Calculated properties

Compound	Space group	System	Theory	Remark	Net magnetic moment [μB per atom]	experiment
monoclinic Ag2CoSn	Pm	-	PBE	-	0.36	-
cubic InMnF4	P-43m	-	PBEsol	not the ground state	0.71	-
FeCoPtNi5	P4/mmm	+2.4% uniaxial strain along [110]	PBE	-	1.03	-
trigonal VMoSeTe3	P-3m1	-	RPBE	-	0.16	-
hexagonal Co5Ni2SiGe3	P-6m2	-	PBEsol	-	0.20	-
hexagonal LaRu3Pb2	P6/mmm	-	PBE	-	0.13	-
trigonal Ge2VSbTe5	P3m1	-1.5% biaxial strain in the (0001) plane	LDA	-	0.23	-
VAlO3	R3c	spins alternating (0001) planes	PBE	-	0.00	-
tetragonal LaEuP2O8	I-4m2	+1% biaxial strain in the (110) plane	PBEsol	-	0.50	-
Co2Cu	I4/mcm	-	LDA (VWN)	-	1.09	-
tetragonal SrTi2ZrO6	P4/mmm	at 8 GPa	PBE	doubtful	0.00	-
Heusler Co2FeGe	-	-	LDA	-	1.37	saturation moment per atom 1.525 μB (polycrystal, magnetometry)
rhombohedral BaCo2SbAsO8	R3	-	revPBE	-	0.46	-
TiNbCo6	P-6m2	+0.75% shear strain between [0001] and [1-100]	revTPSS	-	0.00	-
tetragonal MnCo6Pt	P4/mmm	-0.75% biaxial strain in the (100) plane	PBE+rVV10L	-	1.21	-
CrTiCN	Pm	-	optB86b-vdW	-	0.00	-